First-principles data

| crystal | space group | system | method | remark | result | observed |
|---|---|---|---|---|---|---|
| monoclinic ZrS3 | P21/m | -2.25% uniaxial strain along [001], other dimensions held | SCAN+rVV10 | - | directionally averaged hole effective mass (harmonic mean) 0.722 mₑ | unstrained ZrS3 (P21/m): hole mass 0.87 m_e (along b, nano-ARPES) |
| monoclinic CaZrP2O8 | C2/m | - | LDA | doubtful | directionally averaged hole effective mass (harmonic mean) 3.304 mₑ | - |
| orthorhombic Cu2BiSbS2Cl4 | Amm2 | - | AM05 | doubtful | directionally averaged hole effective mass (harmonic mean) 1.290 mₑ | - |
| orthorhombic BaLuLiS2Te | Cmcm | - | PBEsol | - | directionally averaged hole effective mass (harmonic mean) 0.412 mₑ | - |
| orthorhombic Rb2Pt3S4 | Fmmm | -1% biaxial strain in the (001) plane | LDA | - | directionally averaged hole effective mass (harmonic mean) 0.813 mₑ; strain energy 1.494 meV atom⁻¹; ⟨σ∥⟩ (tension positive) -1.025 GPa | - |
| cubic Na3P | Pm-3m | - | optB88-vdW | - | directionally averaged hole effective mass (harmonic mean) 1.399 mₑ | - |
| trigonal W2Mo2Se3Te5 | P3m1 | -4.5% biaxial strain in the (0001) plane | rSCAN | - | directionally averaged hole effective mass (harmonic mean) 0.557 mₑ | - |
| monoclinic C12H16CdN2S8 | C2/m | - | r2SCAN+D3(BJ)-ATM | doubtful | directionally averaged hole effective mass (harmonic mean) 3.043 mₑ | - |
| orthorhombic LaScAl2O6 | Imm2 | -0.8% biaxial strain in the (001) plane | PBEsol | - | directionally averaged hole effective mass (harmonic mean) 1.056 mₑ; strain energy 1.734 meV atom⁻¹; ⟨σ∥⟩ (tension positive) -3.107 GPa | - |
| BaAl2In2O7 | P63/m | at 4.5 GPa | rev-vdW-DF2 | doubtful | directionally averaged hole effective mass (harmonic mean) 1.823 mₑ | - |
| cubic CH4 | I-43m | at 1.5 GPa | rVV10 | doubtful: two programs disagree under rVV10 | directionally averaged hole effective mass (harmonic mean) 1.513 mₑ | - |
| CuAu-ordered InGaP2 | P-4m2 | -1.2% biaxial strain in the (001) plane | PBEsol | - | directionally averaged hole effective mass (harmonic mean) 0.165 mₑ; strain energy 2.366 meV atom⁻¹; ⟨σ∥⟩ (tension positive) -1.372 GPa | - |
| monoclinic GaAl6NAs6 | Cm | -1.2% uniaxial strain along [100] | r2SCAN | - | directionally averaged hole effective mass (harmonic mean) 0.380 mₑ; strain energy 0.776 meV atom⁻¹; σ_uniaxial (tensile > 0) -0.984 GPa | - |
| rhombohedral BaBi2O4 | R-3m | - | vdW-DF2 | - | directionally averaged hole effective mass (harmonic mean) 1.064 mₑ; modulus of rigidity (Hill average) 16.82 GPa; Hill-averaged Young's modulus 46.15 GPa; second-order elastic constant C11 97.15 GPa; second-order elastic constant C12 76.53 GPa | - |
| Ga2HfO5 | Cmcm | - | LDA | doubtful | directionally averaged hole effective mass (harmonic mean) 1.148 mₑ | - |
| LaInCl6 | C2/c | on the lattice of YInCl6 | rev-vdW-DF2 | doubtful | directionally averaged hole effective mass (harmonic mean) 2.420 mₑ | - |